r²SCAN run on In3AlO6 (Pnma), (121) surface finished: valence band maximum below the vacuum level = 6.3 eV
an optimally tuned hybrid (PBE-based, with a spin-orbit correction) run on Mg3ZnIn8S16 (Pm) finished: theoretical E_g^dir − E_g (optimally tuned hybrid) = 0.09 eV
r²SCAN run on trirutile Fe2TeO6 finished: maximum on-site magnetic moment = 3.90 μB, magnetization = 0.00 T, ferromagnetic stabilization energy relative to the lowest competing magnetic order = -128 meV per magnetic atom [observed: ordered moment 4.19 μB (powder, for Fe, 4.2 K, neutron diffraction)]
HSE run on alpha-Ga2O3 (R-3c) finished: theoretical band gap = 4.6 eV [observed: band gap 5.1 eV (α, corundum)]